DFT results

With RPBE, we obtain for InLiO (space group P4/mmm) a density of states N(E) averaged over approximately E_F ± 0.2 eV of 0.168 states/eV per atom and a Fermi-surface average of v_F of 7.271 10⁵ m/s.

With revPBE, we obtain for ReRu3 (space group No. 194) (+0.75% biaxial strain in the (10-10) plane) a density of states N(E) averaged over approximately E_F ± 0.2 eV of 0.698 states/eV per atom.

Calculations on Pt2GeSi (space group Pmn21) (+3% biaxial strain in the (001) plane, other dimensions held) with DFT (PBEsol) yield a density of states N(E) averaged over approximately E_F ± 0.2 eV of 0.270 states/eV per atom.

Calculations on Ag2Y (space group Fd-3m) with DFT-LDA yield a density of states N(E) averaged over approximately E_F ± 0.2 eV of 0.870 states/eV per atom.

Calculations on ordered In0.5Ga0.5Bi (space group No. 156) (on the lattice of InGaSb2) with DFT (PBE) yield a density of states N(E) averaged over approximately E_F ± 0.2 eV of 0.087 states/eV per atom.

Calculations on GaPb3 (space group No. 225) with LAK yield a density of states N(E) averaged over approximately E_F ± 0.2 eV of 0.614 states/eV per atom.

Calculations on a 2D sheet of cupric telluride (+0.5% biaxial strain in its plane) with PBE+D3 yield a density of states N(E) averaged over approximately E_F ± 0.2 eV of 0.328 states/eV per atom.

With DFT (PBE), we obtain for CoNiAl2 (space group No. 123) a density of states N(E) averaged over approximately E_F ± 0.2 eV of 0.513 states/eV per atom, a Fermi-surface average of v_F of 4.358 10⁵ m/s, a spin polarization near the Fermi level of -6.42 % and a largest atomic spin magnetic moment of 0.613 μB.

With DFT (PBE), we obtain for ZnNiPCl (space group No. 119) a density of states N(E) averaged over approximately E_F ± 0.2 eV of 0.569 states/eV per atom.

Calculations on WZrN2 (space group Pmma) (on the lattice of WMoN2) with r2SCAN meta-GGA yield a density of states N(E) averaged over approximately E_F ± 0.2 eV of 0.237 states/eV per atom.

In the lab, BiFeO3 (rhombohedrally distorted perovskite, R3c) shows an ordered moment of 4.11 μB (single crystal, for Fe). Calculations on cubic bismuth iron oxide with DFT (PBE) yield a density of states N(E) averaged over approximately E_F ± 0.2 eV of 0.526 states/eV per atom, a spin polarization near the Fermi level of -61.85 % and a largest atomic spin magnetic moment of 2.403 μB.

Calculations on hcp elemental cadmium (+1.5% uniaxial strain along [11-20]) with DFT-LDA yield a density of states N(E) averaged over approximately E_F ± 0.2 eV of 0.295 states/eV per atom and a Fermi-surface average of v_F of 11.95 10⁵ m/s.